compound	space group	case	functional	remark	volume [Å³ per atom]	experiment
At2ClLa	No. 160	-	r2SCAN+D3(BJ)	-	39.6	-
PtSbSr	No. 194	-	OFR2	-	26.4	-
InAg2SnBi	C2/m	-	HISS	-	25.3	-
Ba3Nb2TiO9	P-3m1	-	HISS	-	13.1	-
C4H4TlI3N2	P-1	+1.5% uniaxial strain along [010]	SevenNet-0+D3(BJ) (machine-learned potential)	-	19.0	-
C8H4N2Se2	No. 14	at 1 GPa	r2SCAN+D3(BJ)	-	11.5	-
BaLuO8P2	No. 164	(0001) biaxial strain, ε = -2%	DFT-HSE06	-	15.5	-
Cu3In3Ni2Pd4	No. 156	-	DFT-PBEsol	-	14.4	-
C2H8FN4O4P	No. 9	-	HSE06+D3	-	9.2	volume 9.40 Å³/atom (120 K, diffraction)
Y2MnPt3Si4	P-4m2	-	HSE12s	-	16.6	-
F6NO2P	No. 12	-	BLYP+D3(BJ)	-	11.1	-
RuSn2	No. 123	-	DFT-PBEsol	-	20.2	RuSn2 (I4/mcm): volume 19.37 Å³/atom (diffraction)
HgPb3Te4	No. 123	-	GFN1-xTB (tight binding)	-	29.6	-
Al2In2NP3	No. 156	-	DFT-r2SCAN	-	20.4	-
Al5MoTi6	No. 65	-	DFT-HSE06	-	15.8	-
AgAuCuIn	No. 119	at 6 GPa	PET-OMat-S (machine-learned potential)	-	16.5	-
Al5Co4Cu	No. 166	(0001) biaxial strain, ε = +3%	DFT-r2SCAN	-	12.1	-
NbNi7	No. 225	-	PET-OMat-S (machine-learned potential)	-	11.6	-
Ba5Ga5Sn	No. 187	-	DFT-r2SCAN	-	31.3	-
Bi3InS6	No. 160	-	r2SCAN+D3(BJ)	-	25.1	-
F4La2SrTe2	No. 139	-	PBEsol+D3	-	20.4	-
C12H9NOS2	No. 14	at 2 GPa	rVV10	doubtful: the cell isn't fully relaxed	9.6	C12H9NOS2 (P21/c) at ambient pressure: volume 11.04 Å³/atom (100 K, diffraction)
AgCd2GaS4	No. 121	-	PET-MAD-S 1.6+D3(BJ) (machine-learned potential)	-	23.0	AgCd2GaS4 (Pmn21): volume 23.30 Å³/atom (293 K, diffraction)
BiSe2	No. 166	-	r2SCAN+D3(BJ)	-	27.4	-
Ba2CaSeO6	Fm-3m	-	HSEsol	-	13.3	-
As4C2ClFLa2	No. 6	-	rMS-RPBEl	-	27.0	-
Hf4S8Te2Zr	No. 12	at 0.5 GPa	rev-vdW-DF2	-	23.9	-
La3MgO	No. 47	-	DFT-PBEsol	-	26.3	-
NbRuCo4	F-43m	+1.5% biaxial strain in the (111) plane	MACE-MPA-0 (machine-learned potential)	-	12.6	-
CoFe5Pt4	No. 123	-	HSEsol	-	13.3	-
HfTe	P4/nmm	-	DFT (LDA)	-	22.8	-
rutile O2Ru	-	-	SCAN	-	10.4	volume 10.46 Å³/atom (diffraction)